Benchmark for CaB2O4 (Pccn)

Volume
- calculated, r2SCAN meta-GGA: 9.1 Å³/atom
- lab: 10.35 Å³/atom (diffraction)

Density
- calculated, r2SCAN meta-GGA: 3.28 g/cm³
- lab: 2.88 g/cm³ (calciborite, measured specific gravity)